Mg4GaSn (space group P4/mmm)
functional: DFT (r2SCAN)
cell parameter a: 4.642 Å
length of lattice vector c: 6.671 Å
density: 3.301 g/cm^3
average nearest-neighbour interatomic distance: 2.823 Å
avg. distance from Sn to its 8 NNs: 2.912 Å

BiAs3Se6 (space group P21/m), (100) surface, 21.9 Å film
functional: HISS
computed Eg: 1.00 eV

NiBaSb (space group #198)
functional: DFT (r2SCAN)
ΔEf: -0.71 eV/atom

RhIr (space group #166), neutral C at an interstitial site, 32 atoms per supercell
functional: DFT (r2SCAN)
maximum host-atom displacement: 0.100 Å

Y₂TeSe₂ (space group #12)
functional: DFT (PBEsol)
electron effective mass m*: 0.31 mₑ

Pd₃MnLa₂Sb₄ (space group #21), Sb-site Ge (site 2 of 3), substituted fraction x = 1/12
functional: DFT (PBEsol)
remark: not the ground state
cell parameter a: 6.422 Å
cell length b: 6.439 Å
length of lattice vector c: 10.65 Å
average distance from the dopant site to its 4 nearest neighbors: 2.546 Å
volumetric strain based on volume per atom: -1.332 %

Ga₅Cu₂Ba (space group #71)
functional: hybrid DFT (HSE06)
computed Eg: 0.00 eV

HfTaS2Se2 (space group C2/m), sheet, 4 layers
functional: MS0
remark: doubtful
workfunction: 5.09 eV

RuZrSb (space group #216), Sb-site Pb, 25% Pb substitution
functional: LDA (VWN)
density of states within about 0.4 eV of the Fermi energy: 1.146 states/eV per atom

Ni₄Rh₅ (space group #139), (001) slab, film 5.5 angstroms in thickness
functional: hybrid DFT (HSE06)
computed Eg: 0.00 eV

Ga₂CuInO₄ (space group #2)
functional: DFT (r2SCAN)
density of states within about 0.4 eV of the Fermi energy: 0.098 states/eV per atom

Ba₂NF (space group #166), (101̄0) slab, film 3.4 angstroms in thickness
functional: hybrid DFT (HSE06)
valence band maximum below the vacuum level: 1.71 eV

ScIn2Se4 (space group R-3m), sheet, 2 layers
functional: rev-vdW-DF2
computed Eg: 0.00 eV

Ni₂DyGe₂ (space group #139), (100) slab, film 8.1 angstroms in thickness
functional: DFT (r2SCAN)
net magnetic moment μ: 0.95 μB/atom

rh-indium oxide
functional: DFT (PBEsol)
strong-absorption edge at α = 10 × 10⁴ cm⁻¹: 2.805 eV
R(589 nm): 17.34 %
index of refraction at 589 nm: 2.395
extinction coefficient at 589 nm: 0.251
index of refraction at 193 nm: 2.002
extinction coefficient at 193 nm: 0.984
observed: In2O3 (Ia-3): refractive index 2.0778 (at 643.8 nm, minimum-deviation prism)

NiLaO₆I (space group #149), (112̄0) slab, film 10.4 angstroms in thickness
functional: PBEsol+DMFT
computed Eg: 0.37 eV

Al₁₀MgO₁₆ (space group #160), O-site H (site 1 of 8), substituted fraction x = 1/16
functional: r²SCANh
computed largest gap near EF: 3.396 eV
computed HOMO-LUMO energy gap ΔEHL: 1.718 eV
total spin magnetic moment of the cell: 1 Bohr magnetons
largest single-site spin moment (m_max): 0.261 Bohr magnetons

PdLa₂O₂ (space group #139), (100) slab, film 3.9 angstroms in thickness
functional: DFT (r2SCAN)
electron affinity χ: 2.25 eV

Pt₃TiHf (space group #63)
functional: DFT (r2SCAN)
ΔEf: -1.10 eV/atom

NiYLa₂ (space group #62), neutral Ni vacancy defect, 32-atom supercell, referenced to the pure elements
functional: DFT (PBEsol)
ΔEf: 0.99 eV

Cs₂GeBr₆ (space group #225), (110) slab, film 7.5 angstroms in thickness
functional: hybrid DFT (HSE06)
computed Eg: 2.50 eV

ordered Mg₀.₇₅Zn₀.₂₅O (space group #12), neutral Zn-on-Mg antisite (site 2 of 3), 32 atoms per supercell
functional: DFT (r2SCAN)
mean outward relaxation of the nearest neighbours around the defect: 0.021 Å
maximum host-atom displacement: 0.041 Å

Pt5Se7Te3 (space group Cm), neutral Se interstitial, 45-atom cell
functional: N12
density of states within about 0.4 eV of the Fermi energy: 0.331 states/eV per atom

Hf₂CsBr₉ (space group #13), Br-site S (site 2 of 5), substituted fraction x = 1/36
functional: vdW-DF-cx
total spin magnetic moment of the cell: 1 Bohr magnetons
largest single-site spin moment (m_max): 0.773 Bohr magnetons